Simulation summary

zinc manganese oxide Zn$_6$MnO$_8$ (Fm-3m, #225)
functional: LDA
remark: without LO-TO splitting
highest phonon wavenumber at q = 0 (without LO–TO splitting): 600 1/cm

Mn1 O4 Se1 (Cmcm, #63), AFM stacking of FM (001) layers
functional: r2SCAN
atomic volume: 13.1 A^3/atom
experimental value: Mn1 O4 Se1 (Pnma): volume 13.39 Å³/atom (diffraction)

In6 N8 Si1 Zn1 (P3m1, #156)
functional: SevenNet-0 (machine-learned potential)
VRH shear modulus G: 51.72 GPa
Young's modulus (Voigt–Reuss–Hill average): 136.3 GPa
single-crystal elastic constant C11: 194.8 GPa
single-crystal elastic constant C12: 96.75 GPa
single-crystal elastic constant C13: 81.72 GPa
single-crystal elastic constant C33: 212.5 GPa

copper chromium sulfide CuCr$_2$S$_4$ (Fd-3m, #227), starting from the Fd-3m phase
functional: PBE
magnetization M: 0.72 μB/atom
experimental value: saturation moment per atom 0.71 μB (spinel, approximate value)

C5 Pt1 Si5 Sn1 (P3m1, #156), +2.4% uniaxial deformation along [1-100], cell otherwise fixed
functional: PBE
calculated bandgap energy: 0.00 eV

lanthanum ruthenium aluminum oxide La$_2$RuAlO$_6$ (I4/m, #87), (001) in-plane biaxial strain of +1.5%
functional: MS2
magnetization M: 0.10 μB/atom

C2 Hf1 Si1 (Cm, #8)
functional: PBE
remark: doubtful
CBM effective mass: 0.74 m0

cubic LaCoO$_3$ (Pm-3m, #221), P = 10 GPa
functional: WC
remark: doubtful
magnetization M: 0.25 μB/atom
experimental value: LaCoO3 (phase not stated): saturation moment per atom 0.14 μB (film, 10 K, epitaxially strained on LSAT(111))